DFT results

We ran PBE0@PBE on Ga<sub>2</sub>AlP<sub>3</sub> (P3m1, #156) and found that its calculated E<sub>g</sub>^dir is 3.530 eV.

When SnPbSTe (Pmn2<sub>1</sub>, #31) is calculated with rev-vdW-DF2, the calculated E<sub>g</sub>^dir is 0.733 eV.

When InCu<sub>7</sub>O<sub>4</sub> (C2/m, #12) is calculated with PBE+D4, the calculated E<sub>g</sub>^dir is 0.521 eV.

When Ba<sub>2</sub>ZrTiO<sub>6</sub> (P4mm, #99) is calculated with B3LYP, the calculated E<sub>g</sub>^dir is 4.208 eV.

We ran revPBE on MgZnSSe (R3m) and found that its calculated E<sub>g</sub>^dir is 1.057 eV.

When MoWO<sub>6</sub> (Amm2, #38) ((001) biaxial strain, ε<sub>∥</sub> = +1.6%, ε<sub>⊥</sub> = 0) is calculated with DFT-LDA, the calculated E<sub>g</sub>^dir is 1.338 eV.

When Li<sub>2</sub>PdH<sub>4</sub> (I4/mmm, #139) is calculated with HSE06@PBE, the calculated E<sub>g</sub>^dir is 3.227 eV.

When Li<sub>4</sub>Cl<sub>3</sub>Br (Cmmm, #65) (under uniaxial strain of -1% in the [100] direction) is calculated with HSE06@PBE, the calculated E<sub>g</sub>^dir is 6.623 eV.

We ran HSE06@PBE on LiSbO2 (P4mm) (+0.8% uniaxial strain along [110]) (remark: doubtful: the step to a band edge, which was taken from another method's bands, may not hold here) and found that its calculated E<sub>g</sub>^dir is 2.033 eV.

When MgO (P = 3 GPa) is calculated with r2SCAN meta-GGA, the calculated E<sub>g</sub>^dir is 5.901 eV. Measurements on MgO (Fm-3m) at ambient pressure find a band gap of 7.8 eV.

When ZnGeN<sub>2</sub> (R3m, #160) (+1.6% isotropic strain within the (0001) plane) is calculated with PBEsol0, the calculated E<sub>g</sub>^dir is 1.102 eV. Experimentally, unstrained ZnGeN2 (Pna21) has a band gap of 3.4 eV (photoluminescence).

We ran GGA-PBEsol on TlF (F-43m, #216) and found that its calculated E<sub>g</sub>^dir is 2.906 eV.